{"formula": "tetragonal magnesium selenide", "sg": "P42/mnm", "case": "+1.6% biaxial strain in the (100) plane, other dimensions held", "xc": "r2SCAN meta-GGA", "mean distance to the nearest neighbour [Å]": 2.588, "shortest distance from Se to its first shell of neighbours [Å]": 2.588, "longest distance from Se to its first shell of neighbours [Å]": 2.619}
{"formula": "cubic lithium hexahydridoplatinate(IV)", "sg": "Fm-3m", "case": "+3.6% biaxial strain in the (001) plane, other dimensions held", "xc": "GGA-PBEsol", "lowest optical phonon at the zone centre (negative if imaginary) [cm⁻¹]": 129.3, "mean electronic relative permittivity": 4.196, "long-wavelength refractive index (mean over directions)": 2.048, "birefringence (extraordinary less ordinary index)": -0.001}
{"formula": "orthorhombic Ge8Pb3Sn", "sg": "Pmm2", "case": "at 0.5 GPa", "xc": "HLE17", "density of states within about 0.4 eV of the Fermi level [states/eV per atom]": 0.143}
{"formula": "tetragonal ScSnTe", "sg": "P4/nmm", "case": "at 1 GPa", "xc": "PET-OMat-S (machine-learned potential)", "remark": "without LO-TO splitting", "top optical phonon [cm-1]": 196}
{"formula": "Hg4Zn2S3Se3", "sg": "P3m1", "case": "-2.25% biaxial strain in the (0001) plane", "xc": "PBEsol+U", "theoretical band gap [eV]": 0.0}
{"formula": "orthorhombic O4PtRu", "sg": "Cmmm", "case": "+2.4% biaxial strain in the (001) plane", "xc": "MS1", "density of states within about 0.2 eV of the Fermi level [states/eV per atom]": 0.556, "energy relative to the unstrained cell [meV/atom]": 14.73, "mean in-plane stress, positive in tension [GPa]": 9.251}
{"formula": "HfAu4Al3", "sg": "P4/mmm", "xc": "PET-OMat-S (machine-learned potential)", "shear modulus (Hill average) [GPa]": 21.27, "Young's modulus (Hill average) [GPa]": 60.32, "elastic constant C11 [GPa]": 150.2, "elastic constant C12 [GPa]": 97.67, "elastic constant C13 [GPa]": 115.9, "elastic constant C33 [GPa]": 139.7}
{"formula": "Fe3N", "sg": "P6322", "xc": "GGA-PBEsol", "lowest optical phonon at the zone centre (negative if imaginary) [cm⁻¹]": 137.6}
{"formula": "CsMgAuS2", "sg": "Cmme", "xc": "GGA-PBEsol", "static permittivity": 11}
{"formula": "tetragonal Au6CaPd", "sg": "I4/mmm", "xc": "MS0", "density of states within about 0.2 eV of the Fermi level [states/eV per atom]": 0.255}
{"formula": "monoclinic O2S2Sb4SeTe", "sg": "Cm", "case": "+2% uniaxial strain along [010], other dimensions held", "xc": "HSE06+D3(BJ)", "theoretical band gap [eV]": 1.4}
{"formula": "β-InSe", "sg": "P63/mmc", "case": "+1% uniaxial strain along [11-20]", "observed": "unstrained InSe (P63/mmc): band gap = 1.27 eV (300 K, optical absorption)", "xc": "RS-DDH", "theoretical smallest direct gap [eV]": 1.195}
{"formula": "tetragonal CdF4Rb2", "sg": "I4/mmm", "xc": "HSEsol", "theoretical band gap [eV]": 5.7}
{"formula": "triclinic Ba2SSeTe2", "sg": "P1", "case": "+2.4% biaxial strain in the (001) plane, other dimensions held", "xc": "vdW-DF", "theoretical band gap [eV]": 0.4}
{"formula": "brownmillerite barium indium oxide", "case": "+2% biaxial strain in the (001) plane", "xc": "GGA-PBEsol", "remark": "doubtful", "static permittivity": 17}
{"formula": "tetragonal AlGa2InP4", "sg": "P-4m2", "case": "-0.5% biaxial strain in the (001) plane", "xc": "optB86b-vdW", "energy relative to the unstrained cell [meV/atom]": 0.417, "mean in-plane stress, positive in tension [GPa]": -0.600}